Computed values

formula  space group  system  theory  remark  formation energy per atom [eV atom⁻¹]  experimental value
Li3AgH4Se4  P2, no. 3  -  PET-OMat-S (machine-learned potential)  -  -0.51  -
LiLuPdSi  F-43m, no. 216  -  TPSS  doubtful: it includes the strain energy of another functional's geometry  -0.73  -
Ti4Fe2IrRh  P4/mmm, no. 123  superlattice with 1/1 periodicity  MACE-MPA-0 (machine-learned potential)  -  -0.61  -
InSb2Te4  -  sheet  HSE06+D3(BJ)  doubtful: it includes the strain energy of another functional's geometry  -0.06  -
Rb2Al2AsP  P2/m, no. 10  superlattice with 1/1 periodicity  MS1  doubtful: it includes the strain energy of another functional's geometry  -0.53  -
Cr3Mo3Ge2  R32, no. 155  superlattice with 1/1 periodicity  hybrid DFT (HSE06)  -  0.30  -
Mn5Fe  Cmmm, no. 65  -  DFT (r2SCAN)  doubtful  0.10  -
Sr2Fe2Bi2N  C2/m, no. 12  -  PET-OMat-S (machine-learned potential)  not the ground state  -0.37  -
Ni3Pd3Cd2  P-6m2  1 + 1 superlattice  rev-vdW-DF2  doubtful: it includes the strain energy of another functional's geometry  -0.03  -
AgLaPdPtAl2  P2/c  2 + 2 superlattice  DFT (r2SCAN)  -  -0.83  -
Pt2AgIn  P4/mmm, no. 123  -  DFT-PBEsol  -  -0.24  -
CaPtSi  P4/nmm, no. 129  -  PET-OMat-S (machine-learned potential)  -  -0.78  -
MoNi3Cu2Pd2  Pmm2, no. 25  superlattice with 1/1 periodicity  r2SCAN+rVV10  doubtful: it includes the strain energy of another functional's geometry  0.12  -
ErIrSi3  I4mm, no. 107  -  DFT (r2SCAN)  -  -0.82  -
HfZrN2  P63/mmc, no. 194  -  RPA@r2SCAN  -  -1.87  -
Bi2Se2ICl  P3m1  1 + 1 superlattice  PET-OMat-S+D3(BJ) (machine-learned potential)  -  -0.68  -
Ta2Nb5V5  P2/c  2 + 2 superlattice  PET-OMat-S (machine-learned potential)  -  0.05  -
AgRuRh2Co2  Pm  2 + 2 superlattice  TM  doubtful: it includes the strain energy of another functional's geometry  0.23  -
HfPtCo2Ni2  P-4m2, no. 115  superlattice with 4/4 periodicity  SevenNet-0 (machine-learned potential)  -  -0.48  -
MgIrRuCoC  Pmmm, no. 47  superlattice with 1/1 periodicity  RPA@PBEsol  doubtful: it includes the strain energy of another functional's geometry  0.01  -
3R-MoSe2  R3m, no. 160  -  rev-vdW-DF2  -  -0.68  MoSe2 (P63/mmc): formation enthalpy = -234.2 kJ/mol, or -0.8091 eV/atom (powder, 298.15 K, fluorine-combustion calorimetry)
Sn3Ge3S2Se2Te2  Pmm2  1 + 1 superlattice  DFT-PBEsol  -  -0.25  -
BaCaSi4  P6/mmm, no. 191  superlattice with 1/1 periodicity  DFT (LDA)  -  -0.42  -
Li2Nb2FeRuPb2  P-4m2, no. 115  superlattice with 2/2 periodicity  DFT-PBEsol  -  -0.04  -
WCo4Pt  F-43m  -  hybrid DFT (HSE06)  -  -0.08  -
Ca2Mn2SbAsH2  P21/m  2 + 2 superlattice  DFT-PBEsol  not the ground state  -0.53  -
Sc4Ag2MgCu  Amm2, no. 38  superlattice with 1/1 periodicity  rMS-RPBEl  doubtful: it includes the strain energy of another functional's geometry  -0.22  -
2H-WTe2  P63/mmc, no. 194  -  RPA@r2SCAN  -  -0.14  WTe2 (Pmn21): formation enthalpy = -38 kJ/mol (single crystal, 298.15 K, fluorine combustion calorimetry)
CaBeSbH  P3m1, no. 156  -  TM  -  -0.60  -
LaGaTeSe  Pm, no. 6  superlattice with 4/4 periodicity  MACE-MPA-0 (machine-learned potential)  -  -1.23  -
MnCu4ZnGa2  P4/mmm  -  AM05  doubtful: it includes the strain energy of another functional's geometry  -0.07  -
Zr2TeSe  Pmc21, no. 26  superlattice with 1/1 periodicity  r2SCAN-L  doubtful: it includes the strain energy of another functional's geometry  -1.11  -